ordered Mg₀.₂₅Cd₀.₅Hg₀.₂₅Te(112̄0) surface (space group R3m), 6.9 Å thin film | HISS | ionization potential 5.93 eV
alpha-NaVO3 (space group C2/c), (110) surface, 13.8 Å film | HSE06 | calculated energy gap 4.56 eV; vs experiment: bulk NaVO3 (C2/c): band gap 3.1 eV (powder, 295 K, diffuse reflectance)
Na₂Cd₂PBi (space group Cm) | r2SCAN | reflectance at 589 nm 36.16 % | refractive index at a wavelength of 589 nm 3.424 | imaginary part of the refractive index at 589 nm 1.372 | refractive index at a wavelength of 193 nm 0.839 | imaginary part of the refractive index at 193 nm 2.025
CrIr3 (space group Pm-3m) | PET-OMat-S (machine-learned potential) | volume 13.9 A^3/atom
ordered InP₀.₆As₀.₄(112̄0) surface (space group R3̄m), 5.8 Å thin film | r2SCAN+D4 (remark: doubtful: it includes the strain energy of another functional's geometry) | specific surface energy 0.78 J/m2
LaCN₂F (space group P2₁/m) | PET-MAD-S 1.6 (machine-learned potential) | polycrystalline shear modulus in the Voigt-Reuss-Hill approximation 33.51 GPa | Young's modulus E in the Hill approximation 88.47 GPa | Poisson's ratio (Hill) 0.320 | longitudinal wave velocity of the polycrystalline aggregate 5.106 km s⁻¹ | polycrystalline transverse sound velocity 2.626 km s⁻¹ | ΘD (elastic) 367.5 K
Pt₃Cu(101̄0) surface (space group R3̄m), 5.5 Å thin film | N12 | mean density of states in a window of roughly ±0.2 eV centred on EF 1.508 states/eV per atom
ordered BaMgAuSi₁.₅Ge₀.₅ (space group C2) | r2SCAN | volume 22.3 A^3/atom